DFT results

Within hybrid DFT (HSE06), the (010) surface of Ag5Cu4 (space group Fmm2) (11.8 Å film) is found to have a vacuum work function of 4.16 eV. wolframite InNbO₄(0 1 0) surface (slab thickness = 11.6 Å) was studied in SCAN+rVV10 (remark: doubtful: it includes the strain energy of another functional's geometry), where its E_surf equals 1.06 J/m^2. Within DFT (PBEsol), a neutral S interstitial (Sᵢ) in monoclinic InS₂Y₄ (space group P2₁/m) (28-atom supercell, elemental reference states) is found to have an E_form of -1.99 eV. monoclinic P₅Y (space group P2₁/m) was studied in DFT (PBEsol), where its calculated energy gap equals 0.00 eV. Within DFT-LDA, monoclinic AgCuO₄Sc₂ (space group P2/m) (remark: doubtful: it includes the strain energy of another functional's geometry) is found to have an alloy formation enthalpy from the R3̄m parent compounds ScCuO₂ and ScAgO₂ of 16.93 meV atom⁻¹. Within DFT (PBEsol), trigonal GeMn₉Si₂ (space group P3̄m1) is found to have a volume of 11.2 Å3/atom. A neutral Ba-on-Ca antisite (BaCa) in tetragonal BaCa₄Sr₄ (space group I4/mmm) (supercell of 27 atoms) was studied in DFT (r2SCAN), where its avg. 1NN radial relaxation around the defect (+ outward, − inward) equals 0.053 Å and its maximum atomic displacement in the host lattice equals 0.068 Å. Within DFT (r2SCAN), Ga substituting for Si (site 4 of 4) in Nb4IrPd3Si4 (space group Pm) (1 in 8) is found to have a unit-cell parameter a of 6.449 Å, a unit cell dimension b of 3.783 Å, a lattice constant c of 7.417 Å, an avg. dopant–NN distance (9 neighbors) of 2.623 Å and a relative variation of the volume per atom of 0.611 %. O on the N site (ON) in hexagonal N₂Sc₃Sn (space group P6₃/mmc) (1 of 12 replaced) was studied in HSEsol, where its average DOS within approximately ±0.4 eV of the Fermi level equals 0.208 states/eV per atom. orthorhombic Cu₂NiPd₇ (space group Amm2) was studied in DFT (PBEsol), where its bulk elastic modulus equals 196 GPa. MgAg3ZnGa (space group P21/m) was studied in HISS, where its average DOS within approximately ±0.4 eV of the Fermi level equals 0.234 states/eV per atom. Within PBEsol+DMFT, tetragonal AsMnNi₁₄ (space group P4/mmm) is found to have a long-time d-shell moment in the paramagnet (maximum over sites) of 3.574 μ_B and a maximum short-time (τ = 0) d-shell moment of 3.731 μ_B. rhombohedral Cr₅Fe₃Mn₃Si₅ (space group R3m) was studied in DFT-LDA (remark: doubtful), where its average DOS within approximately ±0.4 eV of the Fermi level equals 1.067 states/eV per atom, its spin polarisation in the vicinity of the Fermi level equals 29.63 % and its largest on-site spin moment equals 1.653 μ_B. Within PBEsol+SOC, a thin (0001)-oriented layer of Co₃Fe₂ (t_film ≈ 10 Å, surface ∥ parent {111}_cubic, outermost Fe → Ru) is found to have a total magnetic moment per atom of 0.74 μ_B/atom. A neutral vacancy on the Nb sublattice (VNb) in tetragonal NbRh₃Ti₂ (space group P4/mmm) (supercell of 24 atoms) was studied in optB86b-vdW, where its average DOS within approximately ±0.4 eV of the Fermi level equals 0.945 states/eV per atom. Cd on the Au site (CdAu) in orthorhombic AuRh₂Y₅ (space group Fmmm) (1 of 4 replaced) was studied in hybrid DFT (HSE06), where its average DOS within approximately ±0.4 eV of the Fermi level equals 0.680 states/eV per atom. Within DFT (r2SCAN), Ti substituting for Zr in Hf3Zr3FeBi2 (space group P31m) (1 in 9) is found to have a unit-cell parameter a of 7.816 Å, a lattice constant c of 3.671 Å, an avg. dopant–NN distance (13 neighbors) of 3.237 Å and a relative variation of the volume per atom of -0.448 %. Within r2SCAN+SOC, hexagonal GeHfPt (space group P6̄2m) is found to have an average DOS within approximately ±0.2 eV of the Fermi level of 0.328 states/eV per atom. In experiments on undoped HfSe3 (P21/m), the band gap is 1.02 eV. Mg on the Hf site (MgHf) in monoclinic HfSe₃ (space group P2₁/m) (6.25% Mg substitution) was studied in CAM-B3LYP (remark: doubtful), where its calculated max. energy gap near EF equals 1.981 eV and its calculated HOMO-LUMO gap equals 1.981 eV. Within DFT (r2SCAN), S on the O site (SO) (site 3 of 3) in monoclinic INaO₆Pb₂ (space group P2₁/c) (1 of 24 replaced) is found to have a substitution energy of 2.52 eV. Within HLE17, monoclinic Ca₂MoO₈W (space group P2/c) is found to have a mh* (harmonic average over directions) of 2.654 m_0. Within PET-OMAD-S (machine-learned potential), the (11-20) surface of Al3B2As5 (space group R3m) (7.5 Å film) is found to have an E_surf of 0.60 J/m^2. Within DFT (r2SCAN), hexagonal CaCd₂ (space group P6₃/mmc) is found to have an average DOS within approximately ±0.4 eV of the Fermi level of 0.431 states/eV per atom. Within optB88-vdW, tetragonal ordered Hf₀.₅Zr₀.₅Ga(1 0 0) surface (space group I4̄m2) (slab thickness = 9.6 Å) is found to have a vacuum work function of 4.06 eV.